First-principles data

MACE-MPA-0 (machine-learned potential) predicts that iridium oxide (No. 136) (remark: without LO-TO splitting) has a highest zone-center phonon frequency of 661 cm-1. Measurements on it find a highest zone-centre phonon of 752 cm⁻¹ (rutile, Raman scattering). PBE+D3 predicts that cuprite (cuprous oxide) has a volume of 13 Å³/atom. In the lab, Cu2O (Pn-3m) shows a volume of 12.96 Å³/atom (diffraction). GGA-PBE gives platinum diphosphide (No. 205) (at the lattice parameters of PtAs2) a computed band gap of 0.3 eV. PBE+U gives CdMnTe2 (No. 6) a volume of 35 Å³/atom. HSE06@PBE predicts that W4SSe7 (P3m1) (+2% biaxial strain in the (0001) plane, other dimensions held) has a computed band gap of 1.1 eV. GW (G0W0 from PBE) predicts that zinc-blende CdS (F-43m) has a computed band gap of 1.8 eV. As measured, it has a band gap of 2.4 eV (zincblende, 300 K, direct). GGA-PBEsol gives α-titanium (No. 194) an elastic constant C13 of 82.89 GPa, an elastic constant C33 of 199.6 GPa, an elastic constant C44 of 41.48 GPa, a Drude plasma energy (mean over directions) of 3.955 eV, a Drude plasma energy (in the basal plane) of 3.919 eV and a Drude plasma energy (along c) of 4.025 eV. In experiments on Ti (P63/mmc), the C13 is 66 GPa (experimental value quoted from Landolt-Börnstein), the C33 is 180.7 GPa (single crystal), the C44 is 47 GPa (hexagonal, single crystal, 298 K) and the plasma energy is 2.52 eV (Drude fit by eye to infrared optical constants). r²SCAN gives InAl2Bi3 (P3m1) an elastic constant C44 of 19.27 GPa, a Poisson's ratio (Hill average) of 0.278, a longitudinal speed of sound in a polycrystal of 3.307 km/s, a transverse speed of sound in a polycrystal of 1.835 km/s and an elastic Debye temperature of 186.9 K. GGA-PBE gives yttrium oxytelluride (No. 139) ((001)-plane biaxial strain: +2%) a hole mass (harmonic mean over directions) of 0.433 m_e. LDA gives MnFePtPd (No. 99) (remark: not the ground state) a density of states within about 0.2 eV of the Fermi level of 1.214 states/eV per atom, a mean Fermi velocity of 2.398 10⁵ m/s, a spin polarisation near the Fermi level of -74.43 % and a largest spin moment on one atom of 3.731 μB. PBEsol+D3 predicts that GeSi3C3Sn (No. 156) (remark: doubtful: it includes the strain energy of another functional's geometry) has a formation energy of 0.3 eV/atom. PET-MAD-S 1.6 (machine-learned potential) gives V2CoNiSi8 (No. 160) ((0001)-plane biaxial strain: +1%) an energy relative to the unstrained cell of 2.347 meV/atom and a mean in-plane stress, positive in tension of 2.596 GPa. GGA-PBEsol gives B3AlP3Sb (No. 38) (remark: doubtful: it includes the strain energy of another functional's geometry) a formation energy of 0.1 eV/atom. GGA-PBEsol predicts that Fe9CoPd2 (No. 123) ((001)-plane biaxial strain: -0.75%) has a strain normal to the (001) plane of 1.210 %. GGA-PBEsol gives L12 PdNi3 (remark: doubtful) a density of 10.17 g/cm³. GGA-PBEsol predicts that L21 AuAgZn2 (at the lattice parameters of AuCuZn2) has a density of states within about 0.2 eV of the Fermi level of 0.230 states/eV per atom and a mean Fermi velocity of 14.43 10⁵ m/s. rev-vdW-DF2 gives InScPI (No. 187) (at the lattice parameters of InScAsI) (remark: doubtful) a density of states within about 0.2 eV of the Fermi level of 0.339 states/eV per atom. rev-vdW-DF2 predicts that iron(II) iodide (No. 164) has a density of states within about 0.4 eV of the Fermi level of 1.030 states/eV per atom and a largest spin moment on one atom of 3.339 μB. In the lab, FeI2 (P-3m1) shows an ordered moment of 3.7 μB (for Fe). LDA (VWN) gives SnGeTe4 (No. 164) (remark: doubtful) a density of states within about 0.2 eV of the Fermi level of 0.731 states/eV per atom. GGA-PBE predicts that ZrTa3Si4 (No. 25) (remark: doubtful: it includes the strain energy of another functional's geometry) has a formation energy of -0.3 eV/atom. rev-vdW-DF2 predicts that W2Se3Te (No. 156) has a volume of 22 Å³/atom. GGA-PBE gives ZnPt2In3 (No. 160) a volume of 22 Å³/atom. GGA-PBEsol predicts that Pd2AuAg (No. 12) (at 5 GPa) has a density of states at the Fermi level of 0.562 states/eV per atom and a mean Fermi velocity of 5.430 10⁵ m/s. PBE0@PBE gives trigonal lithium hexafluorozirconate ((0001) biaxial strain, ε_∥ = +1%, ε_⊥ = 0) a computed smallest direct gap of 10.41 eV.